With HISS, we obtain for thortveitite-type Co2P2O7 a volume of 10.8 Å3/atom. When it is measured, the volume is 11.36 Å³/atom (298 K, diffraction).
With r²SCAN, we obtain for AlIrS (Pmn21, no. 31) a harmonic mean of the directional hole effective masses of 0.479 m₀.
Calculations on KrH2 (P42/mnm, no. 136) with BEEF-vdW yield a theoretical energy gap of 8.17 eV.
Calculations on Cu2SiTe2S (Cm) with HISS+SOC yield a theoretical energy gap of 0.00 eV.
Calculations on CdHg2ZnS4 (Cm) with r²SCAN yield a theoretical energy gap of 0.72 eV.
With GGA-PBEsol, we obtain for MgRaPH (P3m1, no. 156) (biaxially strained by +1% in the (0001) plane, cell otherwise fixed) a theoretical energy gap of 1.78 eV.
With r²SCAN, we obtain for MoP (Cmcm, no. 63) (keeping the CrP lattice) a frequency of the lowest Γ-point optical mode (negative values denote imaginary frequencies) of 174.5 cm^-1.
With HSE, we obtain for CuMgBa (P-6m2, no. 187) a frequency of the lowest Γ-point optical mode (negative values denote imaginary frequencies) of 73.00 cm^-1.
With GGA-PBEsol, we obtain for PtCoSi (F-43m, no. 216) (keeping the IrPtSi lattice) a theoretical energy gap of 0.00 eV.
Calculations on SnGe (C2/m, no. 12) (pressure: 8 GPa) with PET-OMat-S (machine-learned potential) yield a frequency of the lowest Γ-point optical mode (negative values denote imaginary frequencies) of 24.40 cm^-1.
With LDA, we obtain for SrBa2As2 (P-3m1, no. 164) an E_form of -1.10 eV per atom.
Calculations on Cd2Mg2SSe3 (P3m1, no. 156) with r²SCAN yield a static dielectric constant κ of 8.0.